Simulation summary

Measurements on CaMg(CO3)2 (R-3) find a bulk modulus of 94 GPa (single crystal, single-crystal X-ray compression). Within rVV10, Reuss's bound, as under hydrostatic pressure, dolomite calcium magnesium carbonate is found to have a bulk modulus B0 of 92 GPa.
Experiment gives Ga2Se3 (Cc) a = 6.661, b = 11.652, c = 6.649 Å (X-ray powder diffraction, on the paper's own axes). Within GGA-PBE, beta-gallium(III) selenide is found to have a lattice parameter a of 6.811 Å, a lattice constant b of 12.007 Å, a c-axis length of 6.768 Å and a lattice parameter β of 108.51 degrees.
Experimentally, Cr2AlC (P63/mmc) has a bulk modulus of 138 GPa (sound velocities). chromium aluminum carbide MAX phase (P63/mmc) was studied in PBE+D3, where its bulk modulus B0 equals 191 GPa.
pyrite-type manganese disulfide was studied in HSE06+D3 (remark: D3 may have made this false), where its theoretical minimum direct energy gap equals 2.35 eV.